Computed values

Within r²SCAN, rhombohedral CmIrH6 [R-3m, No. 166] is found to have a total magnetic moment of 0.00 μB per formula unit.
triclinic C10H11ClN2OS [P-1, No. 2] was studied in r2SCAN+rVV10, where its effective hole mass mh parallel to [011] equals 3.4 m₀.
orthorhombic Hf3AlO [Cmcm, No. 63] was studied in r²SCAN, where its real permittivity ε′ at 633 nm equals 3.2 and its absorptive part ε2 of the complex permittivity for 633 nm light equals 16.
orthorhombic Mn2Rh3Ir3 [Pmmm, No. 47] was studied in r²SCAN, where its magnitude of the Mn spin magnetic moment with spin-orbit coupling equals 3.56 μB.
Within r²SCAN, orthorhombic Ce2Zn5Pb [Cmcm, No. 63] is found to have a N_5d(EF) of Ce in states/(eV·Ce atom) of 0.71, a N_4f(EF) of Ce in states/(eV·Ce atom) of 0.85, a N_3d(EF) of Zn in states/(eV·Zn atom) of 0.007, a N_6s(EF) of Pb in states/(eV·Pb atom) of 0.007 and a N_6p(EF) of Pb in states/(eV·Pb atom) of 0.18.
cubic Cu4SnSb [F-43m, No. 216] was studied in r²SCAN, where its absorption cross section per particle volume (C_abs/V) for a small sphere immersed in water, 400 to 700 nm equals 10 μm²/μm³ and its absorption cross section per particle volume (C_abs/V) for a small sphere immersed in water, 700 to 1350 nm equals 3.9 μm²/μm³.
cubic NaLaOsH6 [F-43m, No. 216] was studied in r²SCAN, where its electron effective mass m* equals 0.89 m₀.
Within r²SCAN, Hf6Zn23Si [Fm-3m] is found to have an enthalpy of formation of -0.26 eV atom⁻¹.
Within r2SCAN+rVV10, monoclinic C2H8CdCl3N [P2_1/c, No. 14] is found to have a volume of 12.2 Å³ per atom.
orthorhombic GaGeTe3 [Cmc2_1, No. 36] was studied in r2SCAN+rVV10, where its N_4s(EF) of Ga in states/(eV·Ga atom) equals 0.011, its N_4p(EF) of Ga in states/(eV·Ga atom) equals 0.050, its N_4s(EF) of Ge in states/(eV·Ge atom) equals 0.34, its N_4p(EF) of Ge in states/(eV·Ge atom) equals 0.081, its N_5s(EF) of Te in states/(eV·Te atom) equals 0.009 and its N_5p(EF) of Te in states/(eV·Te atom) equals 0.58.
Within HSE, rhombohedral Rb2Sn(IO3)6 [R-3, No. 148] is found to have a calculated E_gap of 4.58 eV.
orthorhombic La4RuIr [Cmmm, No. 65] was studied in r²SCAN, where its density of states at the Fermi level with spin-orbit coupling equals 0.66 per eV per atom and its cohesive energy Ec including the spin-orbit interaction equals 5.12 eV atom⁻¹.
Within r²SCAN, hexagonal Y3PtGa3Ge2 [P-62m, No. 189] is found to have a calculated Eg (with SOC) of 0.00 eV.
rhombohedral Cs3Sm3ZrS8 [R-3m, No. 166] was studied in r2SCAN+rVV10 shifted to the HSE06 gap (remark: 4f levels left out), where its calculated absorption threshold measured from the band-gap energy equals 0.46 eV, its photon energy at which the direct absorption coefficient reaches 10 μm⁻¹ equals 3.43 eV, its direct contribution to the absorption coefficient at 589 nm equals 0.00 per μm and its theoretical maximum power conversion efficiency of a 0.5 μm thick solar cell from direct absorption equals 3.6 %.
Within r²SCAN, tetragonal YCu9Ga2 [I4_1/amd, No. 141] is found to have a N_4d(EF) of Y in states/(eV·Y atom) of 1.12, a N_3d(EF) of Cu in states/(eV·Cu atom) of 0.13, a N_4s(EF) of Ga in states/(eV·Ga atom) of 0.076 and a N_4p(EF) of Ga in states/(eV·Ga atom) of 0.67.
Within r2SCAN shifted to the HSE06 gap + spin-orbit coupling, orthorhombic LiPbClF2 [Cmcm, No. 63] is found to have a refractive index na at 589 nm of 1.95, a refractive index n along [010] at λ = 589 nm of 1.84 and a refractive index for 589 nm light polarised parallel to the c-axis of 1.92.
Within r²SCAN, tetragonal Mg2IrAu [P4/mmm, No. 123] is found to have a principal component of the electric field gradient at the magnesium site of 0.54 ×10²¹ V/m², a magnesium electric field gradient (EFG) asymmetry parameter of 0.00, a size of the Mg NMR quadrupolar coupling CQ of 2.61 MHz and a highest Mg NQR frequency of 0.783 MHz.
Within r²SCAN, bcc Ag is found to have an unscreened plasma frequency of 9.38 eV, an RMS Fermi velocity of 14.7 ×10⁵ m/s and a ρ0 × λ of 8.35 ×10⁻¹⁶ Ω m². Measurements on Ag (Fm-3m) find a plasma energy of 9.1 eV (Drude model parameter).
quadruple perovskite Cu3Mn4ThO12 was studied in r2SCAN+U, where its magnitude of the Cu spin magnetic moment with spin-orbit coupling equals 0.63 μB, its magnitude of the Mn spin magnetic moment with spin-orbit coupling equals 3.12 μB and its total spin magnetic moment with spin-orbit coupling equals 11.00 μB per formula unit.
Within r²SCAN, K2ReH9 [P-62m] is found to have a volume of 12.0 Å³ per atom. Experimentally, it has a volume of 12.23 Å³/atom (diffraction).
orthorhombic YSb2 [Cmce, No. 64] was studied in r2SCAN+rVV10, where its second-order elastic constant C11 equals 149 GPa, its second-order elastic constant C12 equals 28.6 GPa, its second-order elastic constant C13 equals 36.3 GPa, its second-order elastic constant C22 equals 162 GPa, its second-order elastic constant C23 equals 35.5 GPa and its second-order elastic constant C33 equals 93.1 GPa.
Within r²SCAN, hexagonal Hf5In3B [P6_3/mcm, No. 193] is found to have a density of states at the Fermi level with spin-orbit coupling of 0.49 per eV per atom.
Within r2SCAN+rVV10, SnNTe [P21/c] is found to have a mean Bader atomic volume of tin of 28.3 Å^3, a mean Bader atomic volume of nitrogen of 18.9 Å^3 and a mean Bader atomic volume of tellurium of 42.5 Å^3.
Within r²SCAN, cubic UIrPt4 [F-43m, No. 216] is found to have an electron occupation of the 5d subshell per platinum atom of 8.8 and an occupied Pt 5d band center relative to the Fermi level of -3.74 eV.